Computed values

Within PBE, RuCo2NiSi8 in C2/m (+1% biaxial strain in the (010) plane, other dimensions held) is found to have an energy relative to the unstrained cell of 3.010 meV/atom and a mean in-plane stress, positive in tension of 3.492 GPa.
Within PBEsol, Sc2GaB3N6 in No. 8 (remark: doubtful) is found to have a hole mass (harmonic mean over directions) of 0.690 m_e.
Within PBE+D3(BJ), WMo3S8 in No. 44 ((010)-plane biaxial strain: +1%) is found to have a hole mass (harmonic mean over directions) of 0.656 m_e, an energy relative to the unstrained cell of 2.820 meV/atom and a mean in-plane stress, positive in tension of 2.776 GPa.
ZrTi2VC4 in No. 47 was studied in GFN1-xTB (tight binding), where its bulk modulus equals 248 GPa.
CaCuO2 in P4/mmm was studied in PBE, where its volume equals 12.0 Å³/atom.
Within PET-OMat-S (machine-learned potential), LiNbO3-type TiFeO3 ((0001)-plane biaxial strain: +2.25%) is found to have an energy relative to the unstrained cell of 9.946 meV/atom and a mean in-plane stress, positive in tension of 6.558 GPa.
AuHgSn8 in C222 was studied in PBEsol (remark: doubtful), where its density of states at the Fermi level equals 0.334 states/eV per atom.
Sc3In2N5 in No. 139 was studied in PBE (remark: doubtful), where its mean electronic relative permittivity equals 10.25 and its long-wavelength refractive index (mean over directions) equals 3.202.
Within PBEsol, rock-salt HfN in Fm-3m (+2.4% biaxial strain in the (001) plane) is found to have a density of 13.58 g/cm³, a mean distance to the nearest neighbour of 2.226 Å, a shortest distance from N to its first shell of neighbours of 2.226 Å, a longest distance from N to its first shell of neighbours of 2.299 Å and a strain normal to the (001) plane of -0.849 %. Experiment gives unstrained HfN (Fm-3m) a density of 14 g/cm³.
Within PET-OMAD-S (machine-learned potential), 2H-copper indium oxide ((0001)-plane biaxial strain: -1%) is found to have a volume of 13.5 Å³/atom. Measurements on unstrained CuInO2 (R-3m) find a volume of 13.60 Å³/atom (diffraction).
Pb3ZrTi2O9 in No. 123 was studied in PBE+U, where its mean electron mass equals 0.98 m_e.
Within PBEsol, BaPbTi2O6 in No. 25 is found to have a lattice constant a of 3.933 Å, a lattice constant b of 7.850 Å, a lattice constant c of 4.099 Å, a density of 7.036 g/cm³ and a mean distance to the nearest neighbour of 2.043 Å.
Ti4CoAlN2 in No. 187 (uniaxial strain ε = -1.5% along [0001]) was studied in SCAN, where its calculated band gap equals 0.00 eV.
Sc4Se3Te3 in No. 5 was studied in PBEsol, where its hole mass (harmonic mean over directions) equals 0.367 m_e.
HfZr2VN4 in No. 99 was studied in PBE, where its lattice constant a equals 3.192 Å, its lattice constant c equals 8.969 Å, its density equals 8.504 g/cm³ and its mean distance to the nearest neighbour equals 2.174 Å.
Within PBE, Ni2SiGe in No. 26 is found to have a volume of 13.0 Å³/atom.
Within PBEsol, Sc4InN5 in No. 166 is found to have a hole mass (harmonic mean over directions) of 0.383 m_e.
Within r²SCAN, PbZrO3 (PZO) in No. 38 (uniaxial strain ε = +2% along [010]) is found to have a lattice constant a of 4.115 Å, a lattice constant b of 6.013 Å, a lattice constant c of 5.982 Å, a density of 7.773 g/cm³, a mean distance to the nearest neighbour of 2.102 Å and a shortest distance from Pb to its first shell of neighbours of 2.342 Å. Experimentally, PbZrO3 (Amm2) has a = 4.134, b = 5.89, c = 5.897 Å (diffraction, on the paper's own axes). Experimentally, unstrained PbZrO3 (Pbam) has a density of 8.3 g/cm³.
MgLaScO4 in No. 107 was studied in SevenNet-0 (machine-learned potential) (remark: without LO-TO splitting), where its top optical phonon equals 771 cm-1.
Within PBE0, cuprite (copper(I) oxide) (+3% strain along the [111] axis, no transverse cell relaxation) is found to have a calculated band gap of 2.51 eV. Experiment gives unstrained Cu2O (cuprite, Pn-3m) a band gap of 2.0 eV.
Within PET-MAD-S 1.6 (machine-learned potential), Ni4GeSi in Pmn21 is found to have a volume of 11.1 Å³/atom.
In4P2AsSb in No. 115 ((001)-plane biaxial strain: +0.75%) was studied in PBEsol (remark: without LO-TO splitting), where its top optical phonon equals 298 cm-1.
Within r²SCAN, Hf2SnSiO8 in No. 119 (remark: doubtful) is found to have a hole mass (harmonic mean over directions) of 3.663 m_e.
Within PBE, NaAlTe2 in No. 140 (+4.5% strain along the [100] axis, no transverse cell relaxation) is found to have a mean electron mass of 0.31 m_e.
Within PBEsol, Al (aluminum) in No. 166 is found to have a density of states within about 0.4 eV of the Fermi level of 0.250 states/eV per atom.
Within PBEsol, HgZn3S4 in Pm (at 6 GPa) is found to have a longest distance from Zn to its first shell of neighbours of 2.298 Å and a change in volume of -6.838 %.
Within HSE06, an ultrathin sheet of MoO3 (molybdenum(VI) oxide) (both in-plane lattice constants changed by +0.75%) is found to have an electron affinity of 6.59 eV.
Within PET-OMat-S (machine-learned potential), HfZr3Se8 in No. 12 (uniaxial strain ε = +1.2% along [100]) is found to have an energy relative to the unstrained cell of 0.622 meV/atom and a uniaxial stress, positive in tension of 0.626 GPa.
MgY2O4 in No. 139 was studied in optB88-vdW, where its calculated band gap equals 3.16 eV.
α-magnesium antimonide ((0001)-plane biaxial strain: -0.75%) was studied in HSEsol, where its calculated smallest direct gap equals 1.850 eV.
SnO (stannous oxide) in No. 31 was studied in HSE06@PBE, where its calculated smallest direct gap equals 2.774 eV. When SnO (P4/nmm) is measured, the smallest direct gap is 2.27 eV.
Within r²SCAN, ScInO3 in No. 194 is found to have a calculated smallest direct gap of 2.913 eV.